Task: estimate the SevenNet-l3i5+D3(BJ) (machine-learned potential) result for BiOsBa2O6 in R-3, no. 148 (P = 3 GPa) (remark: not the ground state).
Answer: volume per atom 15.2 Å3/atom

Task: estimate the DFT-PBEsol result for CoVCrSi in F-43m, no. 216.
Answer: electronic DOS in a window of about ±0.2 eV centered on the Fermi energy 0.414 states/eV per atom, average band velocity magnitude at EF 1.522 10⁵ m/s, shear modulus (VRH average) 117.7 GPa, aggregate Young's modulus Y (VRH) 305.6 GPa, second-order elastic constant C11 419.5 GPa and second-order elastic constant C12 169.6 GPa

Task: estimate the DFT-PBEsol result for Cu3Al2NiO6 in C2/m (remark: doubtful: it relaxed to a cell whose proportions differ from the given one's by over 8%).
Answer: net magnetic moment μ 0.08 μ_B/atom

Task: estimate the DFT (LDA) result for Al3VZr2 in R-3m, no. 166.
Answer: electronic DOS in a window of about ±0.2 eV centered on the Fermi energy 1.049 states/eV per atom, largest on-site spin moment 0.000 Bohr magnetons and spin polarization near EF -3.79 %

Q: What does DFT-r2SCAN give for Ca2Ba2SiGeO8 in Pm, no. 6 (remark: without LO-TO splitting)?
A: The highest optical phonon frequency at Γ is 923 1/cm.

Task: estimate the PET-MAD-S 1.6 (machine-learned potential) result for HgCaI2 in R-3m, no. 166.
Answer: formation energy from the elements -1.44 eV per atom

Q: What does DFT-PBEsol give for Zn6ZrLu in P-6m2, no. 187?
A: The formation energy from the elements is -0.29 eV per atom.

Q: What does rev-vdW-DF2 give for MgGeO3 (magnesium metagermanate) in Pmma, no. 51 (remark: doubtful)?
A: The relative total energy (R-3 phase taken as zero) is 80.92 meV per atom.

Task: estimate the DSH result for ZrGeO4 in I41/a.
Answer: calculated minimum direct energy gap 7.202 eV

Task: estimate the DFT-PBEsol result for SnCu5 in C2, no. 5.
Answer: resistivity ρ at 300 K 7.1 μΩ cm
In the lab, SnCu5 (phase not stated) shows a resistivity of 27.5 μΩ cm (298 K).

Q: What does DFT-r2SCAN give for Cr2WTa in Fm-3m, no. 225?
A: The D_calc is 13.81 g/cm^3, the mean distance to the closest neighbouring atom is 2.636 Å, the lattice parameter a is 6.087 Å and the average distance from the Ta site to its 8 nearest neighbors is 2.636 Å.

Q: What does DFT-HSE06 give for Ag6AsPS8 in Pm, no. 6 (-2.4% [100] uniaxial strain)?
A: The lattice parameter a is 6.468 Å, the b is 7.876 Å, the unit-cell parameter c is 7.010 Å, the D_calc is 4.694 g/cm^3, the mean distance to the closest neighbouring atom is 2.276 Å and the shortest S–neighbor distance in the first coordination shell is 2.046 Å.

Q: What does PET-OMAD-S (machine-learned potential) give for SnSi4 in C2/m, no. 12?
A: The bulk elastic modulus is 74 GPa.

Task: estimate the DFT-PBEsol result for Cd4MgS2Se3 in Imm2, no. 44.
Answer: formation energy from the elements -0.73 eV per atom

Q: What does DFT-HSE06 give for CuLa2PS5 in Ima2, no. 46?
A: The volume per atom is 20.9 Å3/atom.

Task: estimate the DFT-HSE06 result for Ba4PBiO in I4mm, no. 107 (+0.75% shear deformation between [100] and [001]).
Answer: calculated minimum direct energy gap 1.118 eV, ΔE vs. the undeformed cell 0.103 meV per atom and shear stress τ 0.126 GPa

Q: What does DFT-HSE06 give for WLuO4 in P2/c, no. 13 (ε_biax = +0.8% in the (010) plane)?
A: The calculated electronic band gap is 0.00 eV.

Q: What does TASK give for Au2N2C2SO in Pm, no. 6 (ε_biax = +2% in the (001) plane)?
A: The calculated electronic band gap is 2.67 eV.

Q: What does DFT-r2SCAN give for PtPdF6 in R-3, no. 148 (+1% [0001] uniaxial strain)?
A: The volume per atom is 13.2 Å3/atom.
In experiments on unstrained PtPdF6 (R-3), the volume is 13.11 Å³/atom (diffraction).

Task: estimate the HSEsol result for Zn2Ca2SiGe in C2/m, no. 12.
Answer: calculated electronic band gap 0.00 eV

Q: What does DFT-HSE06 give for Zn5STe4 in I-4m2?
A: The calculated electronic band gap is 2.08 eV.

Task: estimate the rVV10 result for In5GaAs2Bi4 in C2, no. 5.
Answer: electronic DOS in a window of about ±0.4 eV centered on the Fermi energy 0.130 states/eV per atom

Q: What does MACE-MPA-0 (machine-learned potential) give for LuSbO3 in R3m, no. 160?
A: The shear modulus (VRH average) is 33.78 GPa, the aggregate Young's modulus Y (VRH) is 89.43 GPa, the ω_max(Γ) of the simulation cell is 691.8 1/cm, the Hill-averaged Poisson ratio is 0.324, the polycrystalline P-wave velocity is 4.406 km s⁻¹ and the transverse elastic wave velocity in the polycrystal is 2.249 km s⁻¹.

Task: estimate the HISS result for TaSn in I4/mmm (on the lattice of VSn).
Answer: calculated electronic band gap 0.00 eV